{"formula": "ScHf₂Ti₃CuTe₂", "sg": "Amm2, no. 38", "xc": "r2SCAN+rVV10", "volume per atom [Å³ per atom]": 19}
{"formula": "ordered Hf₀.₅Zr₀.₅O₂", "sg": "Cmmm, no. 65", "case": "temperature: 300", "xc": "Boltzmann equation in r2SCAN", "r2SCAN direction-averaged lattice thermal conductivity κL at 300 K [W/m-K]": 20.1, "smallest principal value of the lattice thermal conductivity tensor at 300 K from the Boltzmann transport equation with r²SCAN [W/m-K]": 15.40, "r2SCAN Boltzmann-transport lattice thermal conductivity anisotropy (highest/lowest direction) at 300 K": 1.81, "mean phonon Γ/ω at 300 K (r2SCAN BTE) [%]": 1.73, "wave-like tunneling fraction of the lattice thermal conductivity at 300 K from the Boltzmann transport equation with r2SCAN [%]": 1.56}
{"formula": "LaCo4Sn3Sb9", "sg": "R3", "case": "temperature: 600, bands: hse06, carriers: electrons, doping: 19", "xc": "strained cells' levels (r2SCAN, without spin-orbit coupling)", "CBM deformation potential E_def [eV]": 1.6}
{"formula": "Cs4TiSiAs4", "sg": "I222", "case": "temperature: 900, bands: hse06, carriers: holes, doping: 19", "xc": "AMSET without the carriers' screening of phonons (r2SCAN's bands fitted to HSE06's, with spin-orbit coupling)", "μh (AMSET, 900 K) [cm²/(V s)]": 3, "hole mobility μh at 900 K along the second-highest-mobility axis (AMSET) [cm²/(V s)]": 1, "polar optical phonon (POP) fraction of intrinsic hole scattering at 900 K [%]": 97, "hole POP scattering rate at 900 K (undoped crystal) [per ps]": 698.1, "μh (p = 10¹⁹ cm⁻³, 900 K, AMSET) [cm²/(V s)]": 3, "σ (p = 10¹⁹ cm⁻³, 900 K, AMSET) [S/cm]": 4}
{"formula": "Li₂Cd₃Te₄", "sg": "P4̄3m, no. 215", "xc": "r2SCAN+rVV10", "elastic shear modulus [GPa]": 13, "tensile modulus [GPa]": 35}
{"formula": "KSnBi", "sg": "Imm2, no. 44", "xc": "DFT (r2SCAN)", "computed band gap Eg [eV]": 0.4}
{"formula": "MgRuGe", "sg": "I4mm, no. 107", "case": "temperature: 300", "xc": "Boltzmann equation in PET-MAD, on a structure that the potential relaxed and DFT didn't", "wave-like tunneling fraction of κL at 300 K from the Boltzmann transport equation with a machine learning potential [%]": 0.91, "four-phonon scattering fraction for heat-carrying phonons at 300 K (BTE, MLIP) [%]": 5.1, "phonon mean free path at 50% cumulative lattice thermal conductivity at 300 K (BTE, machine-learning potential) [nm]": 15.9, "MLIP lattice thermal conductivity in the a direction at 300 K from the phonon BTE [W/m-K]": 11.48, "BTE-calculated LTC along the b axis at 300 K using a machine-learning force field (MLFF) [W/m-K]": 11.48, "c-axis phonon thermal conductivity κph at T = 300 K (Boltzmann transport equation, MLFF) [W/m-K]": 5.27}
{"formula": "In₆WO₁₂", "sg": "R3̄, no. 148", "xc": "DFT (r2SCAN)", "volume per atom [Å³ per atom]": 12, "measured": "volume 12.19 Å³/atom (diffraction)"}
{"formula": "FeAlN₂", "sg": "P4̄m2, no. 115", "xc": "DFT (r2SCAN)", "elastic shear modulus [GPa]": 90, "tensile modulus [GPa]": 233}
{"formula": "RbSn₂P₂", "sg": "R3̄m, no. 166", "xc": "DFT (r2SCAN)", "ΔHf [eV/atom]": -0.3}
{"formula": "Nb₅C₄N", "sg": "C2/m, no. 12", "xc": "anisotropic Eliashberg theory in r2SCAN", "anisotropic Migdal–Eliashberg critical temperature Tc calculated with r²SCAN [K]": 20.0}
{"formula": "CdSc2O4", "sg": "Cmcm", "xc": "DFT (r2SCAN)", "ΔHf [eV/atom]": -3.1}
{"formula": "Mg₈Ti₂CO₉", "sg": "R3̄m, no. 166", "xc": "DFT (r2SCAN)", "elastic shear modulus [GPa]": 136, "tensile modulus [GPa]": 326}
{"formula": "Mg₃N₂", "sg": "R3̄c, no. 167", "case": "bands: hse06, direction: fastest, kelvin: 600, field: 100, length: 50", "xc": "ensemble Monte Carlo (on r2SCAN's valleys corrected by HSE06)", "electron peak velocity v_peak at 600 K [10⁷ cm/s]": 2.62, "field strength at which the electron drift velocity rises to 90% of its maximum (T = 600 K) [kV/cm]": 160, "field of maximum electron drift velocity E_peak (T = 600 K) [kV/cm]": 220, "percentage fall in electron velocity from its maximum on doubling the field at 600 K [%]": 32, "electron drift velocity at 100 kV/cm and 600 K [10⁷ cm/s]": 1.72, "ensemble-averaged electron energy at a field of 100 kV/cm and a lattice temperature of 600 K [eV]": 0.133}
{"formula": "MnFe", "sg": "Pm3̄m, no. 221", "xc": "DFT (r2SCAN)", "volume per atom [Å³ per atom]": 13}
{"formula": "LuPaO4", "sg": "P4/mmm", "xc": "hybrid DFT (HSE06)", "computed minimum vertical gap between the valence and conduction bands [eV]": 4.25, "D_calc [g/cm³]": 10.44, "decomposition energy (negative if stable) [meV per atom]": -119}